crystal & space group & case & lab value & theory & average volume per atom [Å³/atom] \\
\hline
Li6 Mn15 O32 & P-1, No. 2 & - & - & r²SCAN+U & 10.2 \\
Bi3 Nb12 O36 Tm1 & Cm, No. 8 & treated as non-magnetic & - & r²SCANh & 12.6 \\
Ga2 O1 Sc2 Y2 & I4/mmm, No. 139 & - & - & r2SCAN & 20.3 \\
γ-Nb4N3 & I4/mmm & - & - & r2SCAN & 11.9 \\
In4 S8 Sn1 & R3m, No. 160 & - & - & r²SCAN+rVV10 & 23.4 \\
Ag32 Ti1 Y31 & Im-3m, No. 229 & - & - & LDA & 22.0 \\
Al2 Ir1 Os1 & Fm-3m, No. 225 & - & - & r2SCAN & 13.4 \\
Li2Al2Se3S & C2 & - & - & r2SCAN & 22.3 \\
Ag1 Au4 Sn1 & C2/m, No. 12 & - & - & r2SCAN & 18.4 \\
Si7 Sn1 Ti4 & P-1, No. 2 & - & - & r2SCAN & 15.1 \\
low-temperature covellite (CuS) & - & - & volume 16.71 Å³/atom (8 K, diffraction) & r2SCAN & 16.8 \\
Sc2 Se4 Sn1 & Fd-3m, No. 227 & - & - & r²SCAN+rVV10 & 27.3 \\
Ac1 As5 & P2_1/m, No. 11 & - & - & r2SCAN & 25.7 \\
Mn4FeGa & C2/m & - & - & r2SCAN & 13.3 \\
As8 Ga1 In3 O32 Y4 & I-42m, No. 121 & - & - & B3LYP & 12.8 \\
baddeleyite (ZrO2) & - & treated as non-magnetic & ZrO2 (P21/c): volume 11.70 Å³/atom (diffraction) & r2SCAN & 11.8 \\